Calculated properties

Within r²SCAN, Zn<sub>3</sub>Mn<sub>2</sub>Ta<sub>4</sub>O<sub>16</sub> [P1] is found to have a net spin moment of 0.00 μB per atom.

Within the study of a defect (r²SCAN, along one configuration coordinate), In on Hf's site in Hf2(CN2)N2 [P-3m1] is found to have a FWHM of the defect emission band at 300 K of 0.54 eV and a Huang–Rhys parameter S of the defect center of 15.6.

fresnoite-type K<sub>2</sub>V<sub>3</sub>O<sub>8</sub> was studied in r²SCAN (remark: without LO-TO splitting), where its ω<sub>max</sub>(Γ) equals 1011 cm⁻¹. In the lab, K2V3O8 (P4bm) shows a highest zone-centre phonon of 972 cm⁻¹ (fresnoite, single crystal, polarised Raman scattering).

In<sub>4</sub>Se<sub>3</sub> [Pnnm] was studied in r²SCAN+rVV10, where its net spin moment equals 0.00 μB per atom.

Within r²SCAN, a neutral Al monovacancy (V<sub>Al</sub>) in ordered In<sub>0.5</sub>Al<sub>0.5</sub>N [P2<sub>1</sub>] (μ_Al at the Al-rich limit) is found to have an energy of formation of 9.29 eV.

Within r²SCAN, NiIrP [Pnma] is found to have a formation energy of -0.40 eV per atom.

CaY<sub>4</sub>Zn<sub>5</sub> [P4/mmm] was studied in r²SCAN, where its elongation of the equilibrium crystal shape equals 1, its particle flatness (Wulff model) equals 1.08, its average surface energy γ<sub>avg</sub> of the Wulff particle equals 1.097 J m-2, its E<sub>f</sub> of a 5 nm nanoparticle equals -0.158 eV per atom and its sphericity of the equilibrium crystal shape equals 0.94.

Within r²SCAN, AcGaN [R-3m] is found to have a shear modulus μ of 43 GPa and a Young's modulus (Y) of 111 GPa.

Within r²SCAN+rVV10, Pt<sub>2</sub>BiSb [P-6m2] is found to have a V/N of 21.7 A^3/atom.

MoAl<sub>31</sub>Sb<sub>8</sub>As<sub>24</sub> [Cm] was studied in r²SCAN+rVV10, where its formation energy equals -0.44 eV per atom.

Within r²SCAN+rVV10, TaCu(103) surface [P4/nmm] is found to have a surface energy γ of 2.67 J m-2.

CaScGaO4 [R3m] was studied in HSE, where its calculated min. direct gap equals 4.71 eV and its bandgap calculated with spin–orbit coupling (SOC) equals 4.71 eV.